We ran DFT (PBEsol) on TiZrO4 in P-4m2 (at 3 GPa) and found that its cell volume per atom is 10.2 Å^3/atom. We ran r2SCAN meta-GGA on La<sub>2</sub>AgPb in P4/mmm (under an applied pressure of 6 GPa) and found that its ⟨v<sub>F</sub>⟩ is 3.913 10⁵ m/s. When Co4HfZrSi4 in P4/mmm is calculated with r2SCAN+rVV10, the electronic DOS in a window of about ±0.2 eV centered on the Fermi energy is 0.447 states/eV per atom. When Ta3TiC4 in Cmmm is calculated with MS2, the calculated VBM–CBM gap is 0.00 eV. When HfTa<sub>2</sub>MoC<sub>4</sub> in Pmm2 is calculated with DFT (PBEsol), the formation energy from the elements is -0.58 eV per atom. When ZrWO5 in I4mm is calculated with DFT (PBEsol) (remark: doubtful), the hole effective mass (harmonic mean over directions) is 1.497 m_e. When BaC2 (I4/mmm) is measured, the highest zone-centre phonon is 1833 cm⁻¹ (Raman). When tetragonal barium carbide in I4/mmm is calculated with DFT (PBEsol) (remark: without LO-TO splitting), the highest-frequency Γ mode without LO–TO splitting is 1852 cm^-1. When Fe<sub>2</sub>GaAs in P2<sub>1</sub> (-2% (001) biaxial strain) is calculated with MACE-MPA-0 (machine-learned potential), the E(ε) − E(0) is 6.588 meV atom⁻¹ and the avg. in-plane stress (+ = tension) is -4.257 GPa.